Computed values

According to LDA, a (110) slab of SrTe (about 9 Å thick, with Ba for the outermost Sr) has an electron affinity of 2.00 eV.
According to HSEsol, the (1 1 0) face of cubic Li3Sb (18.5 Å film) has a computed min. direct gap of 1.521 eV. Measurements on Li3Sb (Fm-3m) find a smallest direct gap of 3.1 eV (film, optical).
According to r²SCAN, the neutral H_i defect in NaHS in P21/m (36-atom cell) has a net spin magnetization integrated over the cell of 1 μ_B and a maximum local spin moment of 0.298 μ_B.
At the SevenNet-l3i5 (machine-learned potential) level, the (0001) surface of AgMg3 in P63/mmc (9.7 Å film) shows an E_surf of 0.50 J/m2.
According to HSE06, the Pb_In defect in InKTe2 in I4/mcm (1 in 8) has a computed widest gap in the density of states around E_F of 0.684 eV, a computed energy gap between occupied and unoccupied states of 0.198 eV and a maximum local spin moment of 0.111 μ_B.
According to RPBE, TiCsI2Cl in P4/mmm (remark: doubtful: it includes the strain energy of another functional's geometry) has a mixing energy relative to CsTiCl3 and CsTiI3 in the Pm-3m structure of 3.458 meV atom⁻¹.
According to PBEsol, the (1 0 0) face of Ga3Fe in P42/mnm (6.2 Å film) (remark: doubtful) has a work function of 4.32 eV.
At the PBEsol+D3 level, AlInO3 in P63/mmc shows a computed min. direct gap of 2.574 eV.
At the r²SCAN level, the Te_Se defect in B1 CaSe (1 in 16) shows a lattice parameter a of 5.974 angstrom, an average nearest-neighbor distance at the 6-coordinate dopant site of 3.072 angstrom and a relative variation of the volume per atom of 1.551 %.
According to PBEsol, the (010) surface of Nb2WMo in Cmmm (6.8 Å film) has a work function of 4.75 eV.
According to LDA, Pb2Ag5O6 in P-31m has a density of states N(E) averaged over approximately E_F ± 0.4 eV of 0.109 states/eV per atom.
According to PBE0@PBE, the (010) surface of Zn2SSe in Pmc21 (6.8 Å film) has a computed min. direct gap of 3.556 eV.
At the HSE06@PBE level, K3NaTa2Nb2O12 in P-4m2 shows a computed band gap of 3.65 eV.
At the PBEsol level, the (0 0 1) face of NaKTe in Pnma (18.8 Å film) (remark: doubtful: it includes the strain energy of another functional's geometry) shows an E_surf of 0.29 J/m2.
According to r²SCAN, K3CsBr4 in Im-3m (remark: doubtful: it includes the strain energy of another functional's geometry) has a formation energy from the elements of -2.03 eV atom⁻¹.
According to PBE, the As_N defect (next to 3 Hf and 3 Zr) in TiZrHfN3 in P3m1 (1 in 12) has a density of states N(E) averaged over approximately E_F ± 0.4 eV of 0.381 states/eV per atom.
At the PET-MAD-S 1.6 (machine-learned potential) level, Pd2Sb2TeSe in P21 shows an isotropic aggregate V_S of 1.927 km s⁻¹ and a θ_D from elastic constants of 226.1 K.
At the r²SCAN level, NbTaN2 in Cmc21 shows a formation energy from the elements of -1.34 eV atom⁻¹.
At the LDA level, the (1 0 1) face of Mg4SiGe in P4/mmm (7.2 Å film) shows an E_vac − E_VBM of 3.55 eV.
According to PBEsol, the (11-20) face of GdNaSSe in R3m (6.1 Å film) has a mean nearest-neighbour (NN) spacing of 2.725 angstrom, a vertical distance between the film's topmost and bottommost nuclei of 4.291 angstrom and a minimum interatomic distance of 2.598 angstrom.
At the LDA level, the (10-10) surface of TiCrP in P-62m (22.0 Å film) (remark: doubtful) shows a density of states N(E) averaged over approximately E_F ± 0.2 eV of 0.642 states/eV per atom.
At the PBE level, the (110) surface of ScHfCo2 in Fm-3m (6.7 Å film) shows a mean nearest-neighbour (NN) spacing of 2.618 angstrom, a vertical distance between the film's topmost and bottommost nuclei of 4.659 angstrom and a minimum interatomic distance of 2.533 angstrom.
At the PBE+D3 level, the (110) surface of zinc-blende GaP in F-43m (21.1 Å film) (remark: doubtful: it includes the strain energy of another functional's geometry) shows an E_surf of 0.97 J/m2. Experimentally, it has a surface energy of 1.9 J/m² (zinc-blende, (110) face).
According to PBEsol, the (0 0 1) face of GeSiO4 in P21/c (9.4 Å film) (remark: doubtful: it includes the strain energy of another functional's geometry) has an E_surf of 1.80 J/m2.
At the PBE level, Ti3S4 in P63/m (remark: doubtful: it includes the strain energy of another functional's geometry) shows a formation energy from the elements of -1.47 eV atom⁻¹.
At the rev-vdW-DF2 level, the (10-10) face of omega-Ti (14.5 Å film) (remark: doubtful: it includes the strain energy of another functional's geometry) shows an E_surf of 2.56 J/m2. When Ti (P63/mmc) is measured, the mean surface energy is 1.7 J/m².
At the LDA level, the neutral Vac_Ge defect (site 1 of 4) in Si3CGe2 in P3m1 (36-atom cell, from the pure elements) (remark: doubtful: it includes the strain energy of another functional's geometry) shows a defect formation enthalpy ΔH_f of 2.39 eV.
At the PET-OMat-S (machine-learned potential) level, a neutral Al vacancy (site 2 of 2) in In3Al2P2As3 in Cm (30-atom cell, from the pure elements) shows a defect formation enthalpy ΔH_f of 3.92 eV.
At the PBEsol level, Cd substituting for Ag in La2AgCuSi2 in P-6m2 (1 in 4) shows a ΔE_sub of 0.18 eV.
At the r²SCAN+D3(BJ)-ATM level, Sn3ZnO4 in Pmm2 shows a formation energy from the elements of -1.33 eV atom⁻¹.
According to PBE, the N_O defect in corundum (Al2O3) (1 in 24) has a ΔE_sub of 5.50 eV.
According to revPBE, the Pb_In defect in tetragonal InAgSe2 (1 in 8) (remark: doubtful: it includes the strain energy of another functional's geometry) has a ΔE_sub of 0.85 eV.